IrAl6Si2 [P-62m], (10-10) surface, 5.8 Å film; DFT (r2SCAN); calculated band gap 0.00 eV
VMo(100) slab [P4/nmm], 12.2 Å film; DFT (r2SCAN); work function 3.92 eV
Mg2VI6 [P-31m]; DFT (r2SCAN) (remark: doubtful: it includes the strain energy of another functional's geometry); formation energy -1.26 eV/atom
LaNbPO(100) slab [P4/nmm], 8.0 Å film; MS0; calculated band gap 0.00 eV
MgY2HfO6 [P21/c], N_O (site 3 of 3), 1 in 24; hybrid DFT (HSE06); lattice constant a 5.390 Å; lattice constant b 5.644 Å; lattice constant c 9.564 Å; mean distance from the doped site to its 4 nearest neighbours 2.259 Å; change in volume per atom 0.816 %
CeMnSi [P4/nmm], Ge_Si, 1 in 8; DFT (r2SCAN); lattice constant a 4.161 Å; lattice constant c 6.433 Å; mean distance from the doped site to its 4 nearest neighbours 2.442 Å; change in volume per atom 0.488 %
Fe2Ir [Cmcm], (010) surface, 13.2 Å film; hybrid DFT (HSE06) (remark: not the ground state); magnetic moment 2.28 μB/atom
Sb2SeTe2 [P21/m]; PET-MAD-S 1.6+D3(BJ) (machine-learned potential); bulk modulus 28 GPa [measured: Sb2SeTe2 (R-3m): bulk modulus 44 GPa (powder, high-pressure X-ray diffraction)]
ordered Hf0.5Zr1.5C [P-3m1]; revTPSS; density of states within about 0.4 eV of the Fermi level 0.787 states/eV per atom
Sr2AlBiO6 [I4/m], (100) surface, 5.6 Å film; DFT (LDA); electron affinity 4.04 eV
A15 Cr3Si, In_Cr, 1 in 24; MACE-MPA-0 (machine-learned potential); substitution energy 3.30 eV
Zr5RhZn4(110) slab [P4/mmm], 4.7 Å film; hybrid DFT (HSE06) (remark: doubtful: it includes the strain energy of another functional's geometry); surface energy 1.82 J/m2